## ScPt6Zn (space group P4/mmm, no. 123)
HSE06 results
computed electronic band gap: 0.0 eV

## Fe3Pd5 (space group P4/mmm, no. 123), uniaxial strain ∥ [100]: -2.4%
MEAM (force field) results
energy relative to the unstrained structure: 5.231 meV atom⁻¹
uniaxial stress σ (positive in tension): -5.298 GPa

## Ba2InBiP (space group P2_1/m, no. 11), at p = 0.5 GPa
PBEsol+D3(BJ) results
D(E) averaged from about 0.2 eV below to about 0.2 eV above E_F: 0.457 states/eV per atom

## RbNaMnH6 (space group F-43m, no. 216)
MACE-MPA-0 (machine-learned potential) results
V/N: 15 Å³/atom

## C12H12N2S2 (space group P-1, no. 2)
HSE06+D3 results
V/N: 10 Å³/atom

## C10H10Cl2HgN6O2 (space group P-1), at 1 GPa
HSE06+D3 results
lattice parameter along the a axis: 3.764 Å
b lattice parameter: 6.180 Å
c-axis lattice parameter: 14.49 Å
density ρ: 2.630 g/cm3
average nearest-neighbour interatomic distance: 1.271 Å
minimum first-shell distance around N: 1.008 Å
measured: C10H10Cl2HgN6O2 (P-1): a = 3.845, b = 6.417, c = 14.854 Å (single crystal, 298 K, single-crystal X-ray diffraction, on the paper's own axes)

## VS2H (space group R3m), +3% uniaxial strain along [1-100]
GW (G0W0 from HSE06) results
computed electronic band gap: 1.9 eV

## Pb4ZnSe3Te2 (space group R-3m, no. 166)
r²SCAN results
remark: doubtful
electron effective mass: 0.21 m_0

## MgZnO2 (space group P3m1, no. 156), uniaxial strain ∥ [11-20]: +1.5%
rSCAN results
electron effective mass: 0.28 m_0

## AlB2N2P (space group P3m1)
GGA-PBEsol results
formation energy: -0.7 eV atom⁻¹

## LaAgAuGa2 (space group P4/nmm, no. 129)
GGA-PBEsol results
formation energy: -0.5 eV atom⁻¹

## K2In (space group P6/mmm, no. 191)
PET-OMAD-S (machine-learned potential) results
bulk modulus: 10 GPa

## Pb2Sn4CdHgTe8 (space group Fmmm, no. 69)
r²SCAN results
V/N: 32 Å³/atom

## B2 WMo (space group Pm-3m), +2% biaxial strain in the (001) plane, other dimensions held
SevenNet-0 (machine-learned potential) results
energy relative to the unstrained structure: 22.54 meV atom⁻¹
average of the two in-plane principal stresses (tension taken as positive): 10.87 GPa

## Bi4SSe5 (space group C2/m, no. 12)
PET-OMat-S (machine-learned potential) results
VRH shear modulus G: 12.86 GPa
E_Hill: 31.84 GPa
isotropic Poisson ratio (VRH): 0.238
v_L (polycrystal): 2.372 km/s
transverse elastic wave velocity in the polycrystal: 1.391 km/s
elastic-constant Debye temperature T_D: 145.3 K

## Hf5Rh (space group C2/m, no. 12)
optPBE-vdW results
remark: doubtful: it includes the strain energy of another functional's geometry
formation energy: -0.3 eV atom⁻¹

## V7Mo2 (space group C2/m), at 6 GPa
MS0 results
D(E) averaged from about 0.2 eV below to about 0.2 eV above E_F: 1.336 states/eV per atom

## IrPt2Cu3 (space group Pmmm, no. 47)
r²SCAN results
formation energy: 0.0 eV atom⁻¹

## LaTiNi2Ge2 (space group P-3m1, no. 164), biaxial ε_∥ = +2%, (0001) plane
PET-OMat-S (machine-learned potential) results
energy relative to the unstrained structure: 10.45 meV atom⁻¹
average of the two in-plane principal stresses (tension taken as positive): 4.642 GPa

## V3Rh2Pt (space group P4/mmm, no. 123)
MS-PBEl results
formation energy: -0.5 eV atom⁻¹

## MgHgS2 (space group Cm, no. 8), biaxial ε_∥ = -2%, (001) plane
GGA-PBEsol results
energy relative to the unstrained structure: 3.858 meV atom⁻¹
average of the two in-plane principal stresses (tension taken as positive): -1.265 GPa

## MoSi2 (space group P4/mmm), on the lattice of FeSi2
HSEsol results
computed electronic band gap: 0.0 eV

## H6FeO3F3 (space group R3m, no. 160)
GGA-PBEsol results
remark: not the ground state
hole effective mass (harmonic mean over directions): 3.374 m_0
largest on-site spin moment: 4.138 μB
median energy of optical transitions: 9.018 eV

## ZnTa2O6 (space group P42/mnm)
HSE06+BSE results
reflectance R at λ = 589 nm: 16.87 %
589 nm refractive index: 2.394

## D019 MoCo3
TM results
magnetization M: 0.3 μB/atom

## HgMgSe2 (space group Cmc2_1, no. 36), in the CdMgSe2 lattice
r²SCAN results
hole effective mass (harmonic mean over directions): 0.558 m_0

## La2Cu2Au3 (space group C2/m, no. 12), at p = 1 GPa
r²SCAN results
V/N: 21 Å³/atom

## La2OSeF2 (space group R-3m, no. 166), at p = 8 GPa
SevenNet-0 (machine-learned potential) results
V/N: 17 Å³/atom

## AlPTe2Se2 (space group P1, no. 1)
HSE06 results
computed electronic band gap: 1.4 eV

## WCu3 (space group Fm-3m, no. 225), biaxial ε_∥ = -2.4%, (001) plane
r2SCAN-L results
average band velocity magnitude at E_F: 3.395 10⁵ m/s
energy relative to the unstrained structure: 1.121 meV atom⁻¹
average of the two in-plane principal stresses (tension taken as positive): 0.023 GPa

## CoAu7Si2 (space group I4/mmm, no. 139)
MS0 results
remark: doubtful: the run may have ended in a false, metastable or unconverged electronic or spin state
D(E) averaged from about 0.2 eV below to about 0.2 eV above E_F: 0.910 states/eV per atom
degree of spin polarisation around E_F: -64.83 %
largest on-site spin moment: 2.162 μB

## SrMoS3 (space group Pm-3m, no. 221)
AM05 results
V/N: 21 Å³/atom